Sr3NiRhO6 (R-3c): theory against experiment

Lattice constant a. Calculations give 9.674 Å with PBE+U. Experiment gives 9.595 Å (powder X-ray diffraction) and 9.588 Å (K4CdCl6-derived rhombohedral, ceramic, hexagonal setting, x-ray diffraction).

Lattice constant c. Calculations give 11.17 Å with PBE+U. Measurements give 11.062 Å (powder X-ray diffraction).

Debye temperature. Calculations give 440 K with r²SCAN+U. Measurements give 290 K (polycrystal, calorimetric, relaxation calorimetry).